Calculated properties

Task: estimate the HSE06 result for a cadmium substitutional on sodium (Cd_Na) in In2AgNaTe4 (space group I-4) (1 in 4).
Answer: computed largest E_g near the Fermi energy 1.174 eV and computed ε(lowest unoccupied) − ε(highest occupied) 0.000 eV

Task: estimate the PBEsol+D3 result for ordered Al0.5In1.5O3 (space group Cm) (remark: doubtful: it includes the strain energy of another functional's geometry).
Answer: E_mix (ref. In2O3 and Al2O3, both C2/m) 71.42 meV/atom

Q: What does r²SCAN give for the (0 1 0) surface of strontium trisulfide (SrS3) (space group Aea2) (4.0 Å film)?
A: The ionization energy is 4.88 eV.

Task: estimate the SOGGA11 result for a tin substitutional on indium (Sn_In) in ordered In0.25Ga0.25Al0.5Sb (space group P-42m) (1 in 6) (remark: doubtful: it includes the strain energy of another functional's geometry).
Answer: substitution energy E_sub 0.08 eV

Task: estimate the r²SCAN result for the (110) surface of SrCa3Ge2 (space group Pmc21) (8.5 Å film).
Answer: ionization energy 2.51 eV

Q: What does PBEsol give for a neutral titanium monovacancy (V_Ti) in Rh5FeTi2B2 (space group P4/mbm) (40-atom cell)?
A: The electronic density of states near the Fermi level (within about 0.4 eV) is 0.662 states/eV per atom and the maximum site-projected spin moment is 3.127 μB.

Q: What does WC give for AlSc2Y2N5 (space group C2/m)?
A: The computed band gap is 0.19 eV.

Task: estimate the PBEsol result for Cu substituting for Fe in Rb2FeSe2O6 (space group R-3m) (1 in 4).
Answer: substitution energy E_sub 0.24 eV

Q: What does EV93 give for the (100) surface of LaNiGeN (space group P4/nmm) (7.6 Å film)?
A: The work function Φ is 2.50 eV.

Q: What does r²SCAN give for a vanadium substitutional on chromium in Ag2Cr2SbS6 (space group C2/m) (1 in 6)?
A: The a-axis length is 6.329 angstrom, the b-axis lattice constant is 10.83 angstrom, the c is 7.505 angstrom, the ⟨d⟩ from the doped site to its 6 NNs is 2.433 angstrom and the lattice volume change on a per-atom basis is -0.090 %.

Q: What does r²SCAN give for RhIr3Hf4As4 (space group P-43m)?
A: The compression modulus is 174 GPa.

Task: estimate the HSE06 result for CoGeTe (space group Pbca).
Answer: computed minimum direct energy gap 0.871 eV
In experiments on it, the band gap is 0.6 eV (orthorhombic, approximate).

Q: What does vdW-DF give for Ba3LaRu2O9 (space group P63/mmc)?
A: The maximum site-projected spin moment is 0.943 μB.
As measured, it has an ordered moment of 1.4 μB (6-layer polytype, for Ru, 1.6 K, neutron powder diffraction).

Q: What does AM05 give for the (100) surface of CuAl11 (space group C2/m) (21.7 Å film)?
A: The electronic density of states near the Fermi level (within about 0.2 eV) is 0.383 states/eV per atom.

Q: What does r²SCAN give for Ni2TaTiSi2 (space group Amm2)?
A: The computed band gap is 0.00 eV.

Task: estimate the PET-OMat-S (machine-learned potential) result for Mn6PdFe2 (space group C2/m) (remark: not the ground state).
Answer: E_f 0.04 eV per atom

Task: estimate the PBEsol result for the (11-20) surface of CaMg2PBi (space group P3m1) (6.7 Å film).
Answer: surface energy per unit area 0.72 J m⁻²

Task: estimate the HSE06 result for a magnesium substitutional on indium (Mg_In) (site 4 of 6) in In6PAs4Sb (space group P3m1) (1 in 18) (remark: doubtful).
Answer: net magnetic moment of the simulation cell (spin only) 0.000 μB and maximum site-projected spin moment 0.000 μB

Q: What does HSE06 give for the (1 0 0) surface of Pd3AsSe (space group C2/m) (15.3 Å film)?
A: The electronic density of states near the Fermi level (within about 0.2 eV) is 0.369 states/eV per atom.

Q: What does PBEsol+SOC give for a neutral hydrogen monovacancy (V_H) (site 1 of 2) in α-CaB2H8 (space group Fddd) (44-atom cell)?
A: The net magnetic moment of the simulation cell (spin only) is 1 μB, the maximum site-projected spin moment is 0.308 μB and the max. abs. orbital moment on a single atom is 0.000 μB.

Q: What does HSE06+D3(BJ) give for a neutral tantalum monovacancy (V_Ta) in Pt2TaS3Se3 (space group P3m1) (36-atom cell, from the pure elements) (remark: doubtful: it includes the strain energy of another functional's geometry)?
A: The formation energy E_f is 3.84 eV.

Task: estimate the mBEEF result for a tantalum substitutional on molybdenum (Ta_Mo) (site 2 of 3) in ordered W0.25Mo0.75S0.5Se1.5 (space group Pm) (1 in 6) (remark: doubtful: it includes the strain energy of another functional's geometry).
Answer: substitution energy E_sub -0.13 eV

Task: estimate the r²SCAN+SOC result for ZnAu4Ba2Ge3 (space group P-4m2).
Answer: E_f -0.56 eV per atom

Task: estimate the PBEsol result for Cu3NiAl6 (space group Amm2).
Answer: V/N 13.5 Å^3/atom

Q: What does PBEsol give for a neutral Hf vacancy (next to 12 Co, 1 Fe and 3 Hf) in Hf3FeCo8 (space group R3m) (36-atom cell)?
A: The avg. 1NN radial relaxation around the defect (+ outward, − inward) is -0.056 angstrom and the maximum host-atom displacement Δr_max is 0.373 angstrom.

Task: estimate the r²SCAN+rVV10 result for tungsten diboride (WB2) (space group R-3m).
Answer: electronic density of states near the Fermi level (within about 0.4 eV) 0.149 states/eV per atom

Q: What does HSE06 give for WIrO5 (space group Amm2)?
A: The electronic density of states near the Fermi level (within about 0.4 eV) is 0.200 states/eV per atom.

Q: What does PBEsol give for the (1 1 0) surface of Pt2Co (space group I4_1/amd) (5.4 Å film)?
A: The average nearest-neighbor distance is 2.502 angstrom, the film thickness (nucleus to nucleus) is 3.747 angstrom and the shortest interatomic contact is 2.469 angstrom.

Task: estimate the HSEsol result for MgCd2STe2 (space group P3m1).
Answer: computed minimum direct energy gap 1.202 eV and hole effective mass (harmonic mean over directions) 0.307 m_0

Task: estimate the MS-B86bl result for a neutral Rh vacancy in Mg4Rh2AuCu (space group R-3m) (32-atom cell).
Answer: electronic density of states near the Fermi level (within about 0.4 eV) 0.389 states/eV per atom

Q: What does HSE06 give for a neutral scandium monovacancy (V_Sc) in Sc3O (space group P6_322) (24-atom cell, O-rich) (remark: doubtful: it includes the strain energy of another functional's geometry)?
A: The formation energy E_f is 0.05 eV.

Task: estimate the HSE06 result for InAg4Au (space group C2/m) (remark: doubtful: it includes the strain energy of another functional's geometry).
Answer: E_f -0.08 eV per atom